DFT results

According to PET-OMat-S (machine-learned potential), Pb3SnSe4 [Cmmm] has a G_VRH of 22.68 GPa, an isotropic Young's modulus in the Voigt–Reuss–Hill (VRH) scheme of 58.04 GPa, a ν_VRH of 0.280, a longitudinal wave velocity of the polycrystalline aggregate of 3.158 km s⁻¹, a transverse wave speed cT in a polycrystalline solid of 1.746 km s⁻¹ and a Debye temperature (elastic) of 187.5 K.

According to PET-MAD-S 1.6 (machine-learned potential), Ga3AlN2P2 [Cmm2] has a G_VRH of 68.32 GPa and an isotropic Young's modulus in the Voigt–Reuss–Hill (VRH) scheme of 171.9 GPa.

At the MACE-MPA-0 (machine-learned potential) level, AgScOS [P3m1] shows a G_VRH of 15.56 GPa, an isotropic Young's modulus in the Voigt–Reuss–Hill (VRH) scheme of 43.50 GPa, a C11 of 103.4 GPa, a C12 of 69.19 GPa, a C13 of 52.05 GPa and a C33 of 93.19 GPa.

According to DFT-PBE, Sn2CSi5 [Cm, #8] has a G_VRH of 22.70 GPa and an isotropic Young's modulus in the Voigt–Reuss–Hill (VRH) scheme of 62.17 GPa.

At the GFN1-xTB (tight binding) level, fluorite-type CoSi2 shows a G_VRH of 43.17 GPa, an isotropic Young's modulus in the Voigt–Reuss–Hill (VRH) scheme of 119.6 GPa, a C11 of 216.8 GPa, a C12 of 151.9 GPa, a C44 of 52.24 GPa and a ν_VRH of 0.385. Experimentally, it has a Young's modulus of 160 GPa, a C11 of 225 GPa (single crystal, 298 K, ultrasonic), a C12 of 138 GPa (single crystal, 298 K, ultrasonic) and a C44 of 84 GPa (single crystal, 298 K, ultrasonic).

According to SevenNet-l3i5 (machine-learned potential), ordered AlP0.75As0.25 [Amm2, #38] has a G_VRH of 38.45 GPa, an isotropic Young's modulus in the Voigt–Reuss–Hill (VRH) scheme of 99.77 GPa, a ν_VRH of 0.297, an empirical-model Hv of 5.806 GPa, a longitudinal wave velocity of the polycrystalline aggregate of 7.057 km s⁻¹ and a transverse wave speed cT in a polycrystalline solid of 3.790 km s⁻¹.

According to DFT-PBE, MgSiN2 [P3m1] has a G_VRH of 82.14 GPa, an isotropic Young's modulus in the Voigt–Reuss–Hill (VRH) scheme of 208.3 GPa, a C11 of 285.2 GPa, a C12 of 103.7 GPa and a C13 of 64.44 GPa. Experiment gives MgSiN2 (Pna21) a shear modulus of 113 GPa (powder) and a Young's modulus of 281 GPa (ceramic).

At the rev-vdW-DF2 level, rhombohedral graphite (C) [R-3m] (started as C2/m) shows a G_VRH of 115.8 GPa, an isotropic Young's modulus in the Voigt–Reuss–Hill (VRH) scheme of 279.5 GPa, a ΔE vs. the cubic diamond phase of -42.39 meV/atom and a ν_VRH of 0.207. Experimentally, C (diamond, Fd-3m) has a shear modulus of 540 GPa, a Young's modulus of 1100 GPa and a Poisson's ratio of 0.07 (indenter).